[DFT-PBEsol] Ag1 Na3 O1 in Pm-3m: V/N = 19.4 Å3/atom
[DFT-PBE] body-centered cubic Mo, (111) facet, 4.6 Å thick film (remark: doubtful): mean density of states in a window of roughly ±0.2 eV centred on E_F = 0.703 states/eV per atom
[DFT-PBE] As1 Fe1 S1 Y1 in P4/nmm, (100) facet, 8.9 Å thick film: net magnetization = 0.52 μB per atom
[DFT-r2SCAN] In5GaSe6, neutral Ga-on-Se antisite (site 5 of 6) in a sheet, 36-atom cell: geometric thickness (center to center of the outermost atoms) = 5.467 angstrom, mean radial displacement of the defect's first coordination shell (positive outward) = 0.163 angstrom, largest host-atom relaxation distance = 0.214 angstrom
[HSEsol] ordered W0.5Mo0.5O3 in Pc: theoretical largest E_g near the Fermi energy = 2.768 eV, theoretical energy separation between the highest filled and lowest empty states = 2.768 eV
[rVV10] Cr2 Ge1 Se6 Si1 in R3: net magnetization = 0.60 μB per atom
[DFT (LDA)] Ge1 Ru1 Sc1 in P-62m: theoretical bandgap energy = 0.00 eV
[DFT-PBE] Mn2CoO3 in Immm, (001) surface, 17.8 Å film: net magnetization = 1.95 μB per atom
[r2SCAN+D4] As1 Hg2 I1 in R3m, free-standing 2D crystal, 2L: energy of cleavage = 0.26 J/m²
[DFT-PBEsol] corundum-type Ga2O3, v_{Ga}^{×} defect, periodic cell with 40 atoms: theoretical largest E_g near the Fermi energy = 2.596 eV, theoretical energy separation between the highest filled and lowest empty states = 0.000 eV; vs expt.: undoped Ga2O3 (α, corundum, R-3c): band gap = 5.1 eV
[RPBE] Al4SiO8 in C2/m, (001) surface, 7.4 Å film (remark: doubtful: it includes the strain energy of another functional's geometry): specific surface energy = 1.50 J/m²
[DFT-PBEsol] Al1 Ga2 In1 O6 in Cm: a-axis length = 12.32 angstrom, lattice constant b = 3.073 angstrom, c-axis lattice parameter = 5.984 angstrom
[DFT (LDA)] Al2 Cu1 Rh1 in P4/mmm, (110) facet, 8.4 Å thick film: mean density of states in a window of roughly ±0.2 eV centred on E_F = 0.435 states/eV per atom
[DFT (LDA)] SrCa3Pd4In2 in P1: V/N = 22.1 Å3/atom
[DFT-PBEsol] PtFeCoNi5 in Immm: theoretical bandgap energy = 0.00 eV
[DFT-PBE] Bi3 Ca2 K5 in I4/mmm, (100) facet, 11.3 Å thick film: electron affinity χ = 2.57 eV
[DFT-PBE] L12 ScPt3 in Pm-3m, Pt_{Sc}^{×} defect, periodic cell with 32 atoms (remark: doubtful): mean density of states in a window of roughly ±0.4 eV centred on E_F = 0.790 states/eV per atom
[DFT (LDA)] C1 Ge5 Si4 Sn2 in P1, Sn_{i}^{×} defect, 24-site supercell, all Δμ = 0 relative to the elemental phases (remark: doubtful: it includes the strain energy of another functional's geometry): ΔE_f = 1.86 eV
[PBE+D3] ordered GaTe0.5Se0.5 in Cm, free-standing 2D crystal, thickness 1 layer: theoretical bandgap energy = 1.32 eV; vs expt.: GaTe0.5Se0.5 (alloy, monoclinic, C2/m): band gap = 1.8 eV (nanostructure, photoluminescence)
[DFT (LDA)] Li3 Sb1 in P6_3/mmc, (11-20) facet, 6.8 Å thick film: mean nearest-neighbour distance = 2.606 angstrom, z_max − z_min of the slab's atomic positions = 4.637 angstrom, minimum atomic pair distance r_min = 2.551 angstrom
[DFT-PBEsol] Bi5 Sb1 Se1 Te8, free-standing 2D crystal: ionization potential (IP) = 5.30 eV
[GFN1-xTB (tight binding)] S1 Se1 Zr1 in P6_3mc, Se_{i}^{×} defect, periodic cell with 24 atoms: mean density of states in a window of roughly ±0.4 eV centred on E_F = 0.566 states/eV per atom
[DFT-PBEsol] Al1 Ga1 In2 N4 in I-4, v_{In}^{×} defect (site 1 of 2), periodic cell with 32 atoms: M_tot per cell = 0.998 μB, max. atomic spin moment m_s = 0.164 μB
[PET-MAD-S 1.6 (machine-learned potential)] InTe-II: speed of sound (longitudinal, polycrystalline) = 3.010 km/s, S-wave velocity of the polycrystalline material = 1.494 km/s, Θ_D (elastic) = 160.2 K; vs expt.: InTe (I4/mcm): Debye temperature = 169 K (single crystal, calorimetric, T^3 term of the specific heat)
[DFT-PBEsol] O2 Si1 in P1, B_{Si} defect (site 1 of 4), 1 in every 8 substituted: M_tot per cell = 1 μB, max. atomic spin moment m_s = 0.301 μB
[DFT-PBE] Al1 Ga1 N1 P1 in R3m (remark: without LO-TO splitting): highest Γ-point phonon frequency = 652 cm^-1
[DFT-PBE] Fe1 I2, Ga_{Fe} defect in a sheet, +0.5% in-plane biaxial strain, 14.3% Ga doping (remark: not the ground state): work function Φ = 4.78 eV
[DFT-PBEsol] Al1 O3 Y1 in R-3c, (11-20) facet, 7.9 Å thick film: ionization potential (IP) = 6.50 eV
[TPSS] N6 Nb2 Ta1 V3 in P-6: V/N = 10.7 Å3/atom
[DFT (LDA)] ordered GeTe0.75Se0.25 in R3m: shear modulus (VRH average) = 32.60 GPa, isotropic Young's modulus in the Voigt–Reuss–Hill (VRH) scheme = 78.98 GPa, C11 = 106.7 GPa, C12 = 23.11 GPa, C13 = 28.65 GPa, C33 = 54.22 GPa
[DFT-PBEsol] Si3Ge in P-4m2: density = 3.136 g/cm^3, mean nearest-neighbour distance = 2.372 angstrom, average nearest-neighbor distance around Ge (CN = 4) = 2.398 angstrom, average nearest-neighbor distance around Si (CN = 4) = 2.375 angstrom
[DFT-PBEsol] RuIr3Si8 in Cmmm: density = 8.236 g/cm^3, mean nearest-neighbour distance = 2.442 angstrom, a-axis length = 8.007 angstrom, lattice constant b = 11.36 angstrom, c-axis lattice parameter = 4.001 angstrom, average nearest-neighbor distance around Ir (CN = 8) = 2.460 angstrom